Computed values

niobium disulfide (NbS2) in P4_2/mnm, (1 0 0) surface, 6.0 Å film by DFT (PBEsol) => N(E) within ~0.2 eV of EF 0.582 states/eV per atom
nickel hydride (NiH), (001) slab, about 9 Å thick by DFT (LDA) => work function φ 5.21 eV
Zn4HgS5 in R3m by Stillinger-Weber (force field) => elastic stiffness coefficient c44 21.28 GPa
HfSi2GeO8 in P-1 by DFT (PBEsol) => average distance from Hf to its 6 nearest neighbors 2.038 Å
GaIn2Sb3 in Cm, Cd_Ga, 1 in 5 by DFT (PBEsol) (remark: doubtful) => ΔE_sub 0.43 eV
gallium antimonide (GaSb) in I-4m2, (1 0 0) surface, 8.2 Å film by LDA (VWN) => N(E) within ~0.2 eV of EF 0.443 states/eV per atom
titanium monoselenide (TiSe) in Pnma, (1 0 0) surface, 6.4 Å film by DFT (PBE) (remark: doubtful: it includes the strain energy of another functional's geometry) => surface energy γ 1.14 J/m^2
α-germanium selenide, freestanding sheet, 4 layers by hybrid DFT (HSE06) => ionization energy 4.85 eV [measured: GeSe (orthorhombic layered, Pnma): ionisation energy = 5.48 eV (XPS)]
LiNa3S6 in Cm by DFT (PBEsol) => ΔHf -0.70 eV per atom
LiFeAs in P4/nmm, (100) surface, 5.7 Å film by vdW-DF-C09 => work function φ 3.90 eV
Ag6Ca6As5P in P-6 by DFT (LDA) => calculated VBM–CBM gap 0.00 eV
MoAsBr in R3m, freestanding sheet, 1 layer by PBE+D3(BJ) (remark: doubtful) => conduction band minimum below the vacuum level 5.19 eV